NbHoSr₂O₆ (I4/m, tetragonal) | G0W0 with the Bethe-Salpeter equation (from r2SCAN) (remark: 4f levels left out) | calculated G0W0+BSE optical gap: 4.48 eV | G0W0-BSE energy of the first direct exciton: 4.48 eV | calculated exciton binding energy included in the optical gap: 0.89 eV
In₂Te₂Se (Cc, monoclinic) | G0W0 with the Wannier-Mott model (from r2SCAN) (remark: with the binding by the Wannier-Mott model) | calculated G0W0+BSE optical gap: 1.89 eV | G0W0-BSE energy of the first direct exciton: 1.89 eV
Al₂InN₃ (P6₃mc, hexagonal) | G0W0 with the Wannier-Mott model (from r2SCAN) (remark: with the binding by the Wannier-Mott model) | calculated G0W0+BSE optical gap: 2.69 eV
rubidium bromate (R3m, rhombohedral) | G0W0 with the Bethe-Salpeter equation (from r2SCAN) | calculated G0W0+BSE optical gap: 5.42 eV | G0W0-BSE energy of the first direct exciton: 5.42 eV | calculated exciton binding energy included in the optical gap: 1.60 eV
Ga₂MgGeN₄ (Pmn2₁, orthorhombic) | G0W0 with the Wannier-Mott model (from r2SCAN) (remark: with the binding by the Wannier-Mott model) | calculated G0W0+BSE optical gap: 3.91 eV
ZnCa₂O₃ (Cmc2₁, orthorhombic) | G0W0 with the Bethe-Salpeter equation (from r2SCAN) (remark: estimated for the indirect exciton, with the direct one at 4.37 eV) | calculated G0W0+BSE optical gap: 4.23 eV
silver titanate (C2/c, monoclinic) | G0W0 with the Bethe-Salpeter equation (from r2SCAN) | calculated G0W0+BSE optical gap: 2.31 eV | G0W0-BSE energy of the first direct exciton: 2.31 eV | calculated exciton binding energy included in the optical gap: 0.33 eV
TbRb₅O₄ (Pmmn, orthorhombic) | G0W0 with the Bethe-Salpeter equation (from r2SCAN) (remark: 4f levels left out) | calculated G0W0+BSE optical gap: 3.16 eV | G0W0-BSE energy of the first direct exciton: 3.16 eV | calculated exciton binding energy included in the optical gap: 0.62 eV
beta-magnesium molybdate | G0W0 with the Bethe-Salpeter equation (from r2SCAN) | calculated G0W0+BSE optical gap: 4.19 eV | G0W0-BSE energy of the first direct exciton: 4.24 eV | calculated exciton binding energy included in the optical gap: 2.31 eV [measured: band gap = 4.97 eV (single crystal, optical absorption edge)]
Ba2InTaO6 (Fm-3m) | G0W0 with the Bethe-Salpeter equation (from r2SCAN) | calculated G0W0+BSE optical gap: 5.35 eV | G0W0-BSE energy of the first direct exciton: 5.35 eV | calculated exciton binding energy included in the optical gap: 1.08 eV
SnPtO₄ (I4₁md, tetragonal) | G0W0 with the Bethe-Salpeter equation (from r2SCAN) | calculated G0W0+BSE optical gap: 2.06 eV | G0W0-BSE energy of the first direct exciton: 2.10 eV | calculated exciton binding energy included in the optical gap: 0.47 eV
cesium tellurite (P321, trigonal) | G0W0 with the Bethe-Salpeter equation (from r2SCAN) (remark: estimated for the indirect exciton, with the direct one at 4.49 eV) | calculated G0W0+BSE optical gap: 4.28 eV
LaK₃Te₂O₉ (P6₃/mmc, hexagonal) | G0W0 with the Bethe-Salpeter equation (from r2SCAN) | calculated G0W0+BSE optical gap: 4.70 eV | G0W0-BSE energy of the first direct exciton: 4.70 eV | calculated exciton binding energy included in the optical gap: 1.02 eV
Ga₃Sr₃N₅ (P1̄, triclinic) | G0W0 with the Wannier-Mott model (from r2SCAN) (remark: with the binding by the Wannier-Mott model) | calculated G0W0+BSE optical gap: 2.69 eV | G0W0-BSE energy of the first direct exciton: 2.69 eV
Zn₂PN₃ (Cmc2₁, orthorhombic) | G0W0 with the Wannier-Mott model (from r2SCAN) (remark: estimated for the indirect exciton, with the direct one at 5.10 eV, and with the binding by the Wannier-Mott model) | calculated G0W0+BSE optical gap: 4.26 eV [measured: band gap = 4.2 eV (powder, N K-edge X-ray emission and absorption spectroscopy)]
Nd(OH)2F (P21/m) | G0W0 with the Bethe-Salpeter equation (from r2SCAN) (remark: 4f levels left out) | calculated G0W0+BSE optical gap: 6.84 eV | G0W0-BSE energy of the first direct exciton: 6.84 eV | calculated exciton binding energy included in the optical gap: 0.86 eV